Computed values

| Compound | Symmetry | System | Functional | Remark | Result | experimental value |
|---|---|---|---|---|---|---|
| triclinic C₁₀H₈ClP₃ | P1̄ | - | mBEEF | - | hole eff. mass (directional harmonic avg.) 2.032 mₑ | - |
| Y3GaO6 | Cmc21 | at 2.5 GPa | HSE06 | - | calculated lowest direct bandgap 5.600 eV; optical transition energy (median) 11.01 eV | Y3GaO6 (Cmc21) at ambient pressure: band gap 5.49 eV (powder, UV-visible absorption) |
| monoclinic C₆H₆S₆ | P2₁/c | P = 3 GPa | HISS | - | calculated band gap 3.8 eV | - |
| orthorhombic CsPbBr₃ | Pnma | -2.4% [010] uniaxial strain | HSE06 | - | calculated lowest direct bandgap 3.915 eV; optical transition energy (median) 6.953 eV | - |
| hexagonal NaBeAs | P6₃/mmc | biaxially strained by -1% in the (101̄0) plane | r2SCAN | - | strain energy 1.376 meV per atom; ⟨σ_∥⟩ (tension positive) -1.206 GPa | - |
| rhombohedral Rh₃Pt₂ | R3̄m | - | r2SCAN | - | calculated density 16.09 g/cm³; mean nearest-neighbour distance 2.687 Å; lattice parameter a 2.726 Å; c 33.62 Å; average Pt-site bond length (12 nearest neighbors) 2.766 Å | - |
| hexagonal LuHI₂ | P6₃/mmc | - | HSE06+D3 | - | calculated lowest direct bandgap 4.091 eV | - |
| rhombohedral CsIrF₆ | R3̄m | -0.75% [0001] uniaxial strain | MACE-MPA-0 (machine-learned potential) | - | average volume per atom 21 Å3/atom | - |
| RuO4 | C2/c | +2% biaxial strain in the (001) plane | PET-MAD-S 1.6+D3(BJ) (machine-learned potential) | - | strain energy 0.849 meV per atom; ⟨σ_∥⟩ (tension positive) 0.372 GPa | - |
| rhombohedral Sb₄Te₂S | R3̄m | - | rVV10 | - | E_form -0.2 eV per atom | - |
| monoclinic PbCd₂Se₃ | P2₁/m | - | PET-OMat-S (machine-learned potential) | without LO-TO splitting | highest Γ-point phonon frequency 196 cm⁻¹ | - |
| Ag2TaNbO6 | R3 | - | PBEsol | - | average volume per atom 12 Å3/atom | - |
| Mg2Cd2S3Se | Pmm2 | - | PBEsol | - | Im(ñ) at 193 nm 1.562 | - |
| monoclinic C₇H₈Cl₂O₄ | C2 | P = 4 GPa | r2SCAN+D3(BJ)-ATM | doubtful | hole eff. mass (directional harmonic avg.) 8.800 mₑ | - |
| tetragonal Hf₃Ga₂ | P4/mbm | biaxially strained by +1% in the (001) plane | HSE06 | - | average volume per atom 19 Å3/atom | - |
| monoclinic Ba₃Zn₂Pb₂Ge₂ | Cm | - | r2SCAN | - | E_form -0.6 eV per atom | - |
| tetragonal Pd₄Cu₂InGa | I4/mmm | - | r2SCAN | doubtful: two programs disagree under PBEsol | 193 nm refractive index 1.440 | - |
| Si3W2C2N3 | R3m | at 16 GPa | r2SCAN | - | lattice parameter a 2.754 Å; c 38.81 Å; calculated density 10.12 g/cm³; mean nearest-neighbour distance 1.964 Å; average W-site bond length (6 nearest neighbors) 2.270 Å | - |
| monoclinic Mg₄CdHgBe₂Se₈ | Pm | - | PET-MAD-S 1.6 (machine-learned potential) | - | lowest zone-center optical phonon frequency (negative if imaginary) 20.79 cm⁻¹ | - |
| cubic AlAg₃ | Pm3̄m | - | r2SCAN+SOC | - | density of states N(E) averaged over approximately E_F ± 0.2 eV 0.281 states/eV per atom | - |
| trigonal WTiSi₂C₄ | P3m1 | P3m1-ordered, unlike-pair fraction 30% | HSE06 | doubtful: it includes the strain energy of another functional's geometry | E_form 0.1 eV per atom | - |
| monoclinic AgBi₂S₃Cl | P2₁/m | (001) plane strained biaxially by +2%, remaining dimensions unchanged | PET-OMAD-S (machine-learned potential) | - | strain energy 6.030 meV per atom; ⟨σ_∥⟩ (tension positive) 2.018 GPa | - |
| monoclinic Pd₅PtSn₈ | P2/m | +2.4% [001]/[010] shear strain | r2SCAN | - | density of states N(E) averaged over approximately E_F ± 0.4 eV 0.339 states/eV per atom; strain energy 1.556 meV per atom; shearing stress (τ) 0.985 GPa | - |
| tetragonal Bi₂O₃ | P4̄2₁c | - | HSEsol | - | calculated band gap 2.6 eV | band gap 2.58 eV (β, tetragonal) |
| Ti3Ga5 | Pmmm | - | AM05 | - | calculated band gap 0.0 eV | - |
| tetragonal BaFeMnP₂ | I4̄m2 | - | r2SCAN | doubtful: this method may have relaxed the cell to another structure than the given one | arithmetic mean of the Voigt and Reuss shear moduli 37.48 GPa; E_Hill 92.49 GPa; highest Γ-point phonon frequency of the simulation cell 326.6 cm⁻¹ | - |
| rhombohedral AlZn₂SbO₆ | R3 | constrained to the ScZn₂SbO₆ lattice | optB88-vdW | - | m_e* 0.19 mₑ | - |
| C10H22Cl4Se2Sn | C2/c | at 1 GPa | r2SCAN+rVV10 | doubtful | hole eff. mass (directional harmonic avg.) 5.880 mₑ | - |
| orthorhombic HfNbLiCuSn₄ | Pmm2 | - | PBEsol | - | average volume per atom 19 Å3/atom | - |
| monoclinic K₂TiBr₄I₂ | C2/m | - | PBEsol | - | lowest zone-center optical phonon frequency (negative if imaginary) 24.49 cm⁻¹ | - |
| HfMnTe4 | P-3m1 | - | rev-vdW-DF2 | - | E_form -0.5 eV per atom | - |
| cubic CaHfPb₂O₆ | F4̄3m | - | r2SCAN+rVV10 | - | calculated lowest direct bandgap 3.302 eV | - |